Calculated properties

Within SevenNet-l3i5 (machine-learned potential), Pr2Ni2ON3 [Fmmm] (remark: doubtful: it relaxed to a cell whose proportions differ from the given one's by over 8%) is found to have a θ_D^el of 425.3 K.
Within mBEEF, a neutral As-on-Ga antisite in GaAl3N2As2 [P3m1] (32-atom cell) is found to have an electronic DOS in a window of about ±0.4 eV centered on the Fermi energy of 0.089 states/eV per atom.
Au2In6Sn [P-3m1, #164] was studied in HSE06 (remark: doubtful: it includes the strain energy of another functional's geometry), where its formation energy equals -0.2 eV per atom.
BaCaZnBi2 (100) [Cmc21, #36] (7.1 Å film) was studied in vdW-DF3-opt1 (remark: doubtful: it includes the strain energy of another functional's geometry), where its surface energy equals 0.7 J m-2.
Mg2LaInSi (100) [I4mm, #107] (6.6 Å film) was studied in AM05, where its workfunction equals 3.1 eV.
Li3TaO4 [P2/c, #13] was studied in TASK, where its calculated largest eigenvalue gap in the neighborhood of the Fermi level equals 5.758 eV and its calculated energy separation between the highest filled and lowest empty states equals 5.758 eV. Measurements on Li3TaO4 (alloy, Fm-3m) find a band gap of 4.65 eV.
The neutral francium self-interstitial in Fr4AuCl3 [Cmmm, #65] (32-atom cell) was studied in r2SCAN, where its calculated largest eigenvalue gap in the neighborhood of the Fermi level equals 3.261 eV and its calculated energy separation between the highest filled and lowest empty states equals 0.000 eV.
Molybdenum at the titanium position in Ti2WNi [Fm-3m, #225] (1 in 16) was studied in SOGGA, where its electronic DOS in a window of about ±0.4 eV centered on the Fermi energy equals 0.719 states/eV per atom.